{"formula": "orthorhombic WMo₂Ni₃Pd₃", "sg": "Pmmm", "xc": "DFT (r2SCAN)", "calculated density [g/cm^3]": 11.94, "energy above the lowest-energy combination of other phases [meV/atom]": 41, "E_coh [eV per atom]": 5.08, "density of states at the Fermi level [per eV per atom]": 0.61}
{"formula": "trigonal In₂Cr₃Cl₈", "sg": "P3̄m1", "xc": "r²SCAN+rVV10", "calculated VBM–CBM gap [eV]": 0.2}
{"formula": "orthorhombic Sc₃WRe₅", "sg": "Imma", "case": "(132) surface", "xc": "DFT (r2SCAN)", "surface energy per unit area [J m-2]": 2.9}
{"formula": "monoclinic La₃Au₈Ga₃", "sg": "C2/m", "xc": "DFT (r2SCAN)", "calculated density [g/cm^3]": 12.36, "energy above the lowest-energy combination of other phases [meV/atom]": 22, "E_coh [eV per atom]": 4.12, "density of states at the Fermi level [per eV per atom]": 0.46}
{"formula": "orthorhombic TiGe₂O₆", "sg": "Pbcn", "xc": "hybrid DFT (HSE06)", "calculated direct band gap [eV]": 4.47, "calculated electronic band gap Eg with SOC included [eV]": 4.22}
{"formula": "monoclinic Zn₂P₂O₇ (dizinc pyrophosphate)", "sg": "C2/c", "xc": "hybrid DFT (HSE06)", "calculated VBM–CBM gap [eV]": 5.9}
{"formula": "hexagonal Cs₂Co₃Sb₃", "sg": "P6₃/mcm", "xc": "r²SCAN+rVV10", "magnetic moment [μ_B/atom]": 0.0}
{"formula": "rhombohedral Sr₇Nb₂O₁₂", "sg": "R3̄", "case": "(011̄2) surface", "xc": "DFT (r2SCAN)", "surface energy per unit area [J m-2]": 1.1}
{"formula": "cubic Fe₇Co", "sg": "Im3̄m", "case": "(110) surface", "xc": "DFT (r2SCAN)", "DFT-r2SCAN adsorption energy of atomic hydrogen [eV]": -0.78, "DFT-r2SCAN adsorption energy of atomic nitrogen [eV]": -1.25, "E_ads(H) − E_ads(N) (r2SCAN) [eV]": 0.47}
{"formula": "tetragonal V₄SiSb₂", "sg": "I4/mcm", "case": "(110) surface", "xc": "DFT (PBEsol)", "surface energy per unit area [J m-2]": 1.2}
{"formula": "Li3Zn4GaAl2Si10S10", "sg": "C2/m", "xc": "r²SCAN+rVV10", "calculated density [g/cm^3]": 2.82, "energy above the lowest-energy combination of other phases [meV/atom]": 28, "E_coh [eV per atom]": 4.15}
{"formula": "monoclinic Sc₆InSe₂S₇", "sg": "C2/m", "xc": "DFT (r2SCAN)", "area fraction of the dominant facet family in the Wulff shape [%]": 77, "equilibrium crystal shape (ECS) flatness": 7.19, "elongation of the equilibrium crystal habit": 1.01, "nanoparticle formation energy (size 5 nm) [eV per atom]": -1.876}
{"formula": "monoclinic ThSiSe", "sg": "P2₁/m", "xc": "DFT (r2SCAN)", "formation energy from the elements [eV per atom]": -1.4}
{"formula": "monoclinic SrSnTe₂", "sg": "Pm", "case": "temperature: 300, doping: 20", "xc": "scattering in proportion to the density of states in r²SCAN with spin-orbit coupling", "Seebeck coefficient at 300 K and an electron concentration of 10²⁰ cm⁻³ with a scattering rate proportional to the density of states [uV/K]": -4, "Seebeck coefficient at 300 K and a hole concentration of 10²⁰ cm⁻³ (scattering rate proportional to the DOS) [uV/K]": 44}
{"formula": "tetragonal LiBaMgAlGeN₄", "sg": "I4̄", "xc": "an estimate of Ce³⁺'s light (PBEsol ΔSCF and a learned potential's force constants, scaled to measurement)", "estimated Ce³⁺ 5d→4f emission energy [eV]": 2.07}
{"formula": "rhombohedral ZnSn(BO₃)₂", "sg": "R3̄", "xc": "hybrid DFT (HSE06)", "calculated VBM–CBM gap [eV]": 5.2}
{"formula": "tetragonal Al₃Si₇C₈N₂", "sg": "P4̄m2", "xc": "DFT (r2SCAN)", "formation energy from the elements [eV per atom]": -0.5}
{"formula": "hexagonal Ta₂Co₃Ga", "sg": "P6₃/mmc", "case": "(202̄3) surface", "xc": "DFT (r2SCAN)", "surface energy per unit area [J m-2]": 2.7}
{"formula": "tetragonal Co₃BeAl₂", "sg": "P4/mmm", "case": "(110) surface, non-spin-polarized", "xc": "DFT (r2SCAN)", "E_vac − EF [eV]": 4.8}
{"formula": "Pt2Si", "sg": "I4/mmm", "xc": "r²SCAN+rVV10", "formation energy from the elements [eV per atom]": -0.8, "expt.": "formation enthalpy -213.4 kJ/mol"}
{"formula": "trigonal Li₁₂Mg₃Zr₆N₁₄", "sg": "P3̄", "xc": "DFT (r2SCAN)", "cell volume per atom [A^3/atom]": 10}
{"formula": "Ba6Ti4O13(O2)", "sg": "P4/nmm", "xc": "r²SCAN+rVV10", "cell volume per atom [A^3/atom]": 14}
{"formula": "orthorhombic RbNbB₂O₆", "sg": "Pna2₁", "xc": "DFT (r2SCAN)", "cell volume per atom [A^3/atom]": 14, "expt.": "RbNbB2O6 (Pc): volume 13.71 Å³/atom (diffraction)"}
{"formula": "hexagonal ordered IrTe₁.₅S₀.₅", "sg": "P6₃mc", "xc": "r²SCAN+rVV10", "magnetic moment [μ_B/atom]": 0.0}